First-principles data

tetragonal Mn2FeNi (P4/mmm, #123)
functional: DFT-LDA
volume: 10.7 Å^3/atom

cubic ordered Ta0.25Nb0.75C (Pm-3m, #221)
functional: DFT (PBE)
volume: 11.3 Å^3/atom

Tl2Al2P2SbAs (Pm)
functional: PET-MAD-S 1.6 (machine-learned potential)
volume: 26.6 Å^3/atom

cubic Ta3Sb (Pm-3n, #223)
functional: DFT (r2SCAN)
volume: 18.3 Å^3/atom
lab value: volume = 18.24 Å³/atom (diffraction)

cubic PbLi2Sn (Fm-3m, #225)
functional: DFT (PBEsol)
volume: 20.9 Å^3/atom

triclinic BiSbP2O10 (P-1, #2)
functional: MACE-MPA-0 (machine-learned potential)
volume: 13.8 Å^3/atom

tetragonal BaSrTi2O6 (P4/mmm, #123)
functional: SevenNet-0 (machine-learned potential)
volume: 12.7 Å^3/atom

triclinic Pb3CdSeSTe2 (P1, #1)
functional: PET-OMAD-S (machine-learned potential)
volume: 28.5 Å^3/atom

monoclinic SiC (P2_1, #4)
functional: DFT (PBEsol)
volume: 10.6 Å^3/atom
lab value: SiC (27-layer polytype, R3m): volume = 10.34 Å³/atom (diffraction)

SiGeN2O (P21)
functional: DFT (PBEsol)
volume: 12.9 Å^3/atom

Mg3ZnTe4 (P-43m)
functional: SevenNet-l3i5 (machine-learned potential)
volume: 33.4 Å^3/atom

tetragonal ordered Si0.75Ge0.25 (P-4m2, #115)
functional: GFN1-xTB (tight binding)
volume: 22.5 Å^3/atom

monoclinic Lu2TaNbO8 (P2, #3)
functional: MACE-MPA-0 (machine-learned potential)
volume: 12.1 Å^3/atom

orthorhombic Pd2SeO (Fmmm, #69)
functional: MACE-MPA-0 (machine-learned potential)
volume: 16.8 Å^3/atom

orthorhombic ordered TiGa0.5Al0.5 (Pmmm, #47)
functional: MACE-MPA-0 (machine-learned potential)
volume: 15.9 Å^3/atom

AuAg3In (Cm)
functional: DFT (PBE)
volume: 19.3 Å^3/atom